rVV10 run on C4H5BrClN3 in P-1, at 1.5 gigapascals (remark: doubtful) finished: harmonic mean of the directional hole effective masses = 1.431 mₑ
DFT-PBEsol run on half-Heusler PtTiGe in F-43m, sheared by +2.4% between the [001] and [110] axes finished: calculated Eg = 0.79 eV
MACE-MPA-0 (machine-learned potential) run on Co2RuFeY4 in Pm, +0.75% isotropic strain within the (010) plane finished: volume = 21.4 Å3/atom
r2SCAN+SOC run on Np2Te5 in P42/nmc, +1.5% uniaxial strain along [110] finished: mean density of states in a window of roughly ±0.4 eV centred on EF = 0.758 states/eV per atom, maximum site-projected spin moment = 3.373 μB, highest atom-resolved orbital moment mL in absolute value = 1.487 μB
DFT-HSE06 run on Y3Ga4N7 in R3m finished: density ρ = 5.396 g/cc, mean distance to the closest neighbouring atom = 2.022 Å, a = 3.400 Å, unit cell dimension c = 59.36 Å, avg. 1NN shell distance (Y site) = 2.165 Å
PET-OMat-S (machine-learned potential) run on Pd3Ir4V in I4/mmm finished: GH = 123.5 GPa, Hill Young's modulus EH = 318.1 GPa, c11 = 379.8 GPa, c12 = 188.0 GPa, c13 = 190.3 GPa, c33 = 352.0 GPa
SCAN run on In3Ni2 in P-3m1 (remark: doubtful: it includes the strain energy of another functional's geometry) finished: E_f = -0.22 eV/atom [lab value: formation enthalpy = -103.6 kJ/mol (298.15 K, experimental value quoted from Schmid)]
PET-OMat-S (machine-learned potential) run on Ga3Ni in P42/mnm finished: E_f = -0.19 eV/atom
DFT-HSE06 run on C10H24N2NiO6 in C2, at 2 gigapascals finished: calculated Eg = 5.53 eV
rev-vdW-DF2 run on CdGeMg2O4 in Pmm2 finished: onset of the high-absorption region (α ≥ 10/μm) = 1.618 eV, reflectivity at 589 nm = 27.28 %, refractive index at 589 nm = 2.527, imaginary refractive index (589 nm) = 1.209, refractive index at 193 nm = 1.960, imaginary refractive index (193 nm) = 1.194
CHGNet 0.3.0 (machine-learned potential) run on Ta6CrMo5 in Immm, +3% biaxial strain in the (010) plane finished: volume = 16.8 Å3/atom
DFT-r2SCAN run on V2Ni2Si3Ge in P4mm finished: E_f = -0.19 eV/atom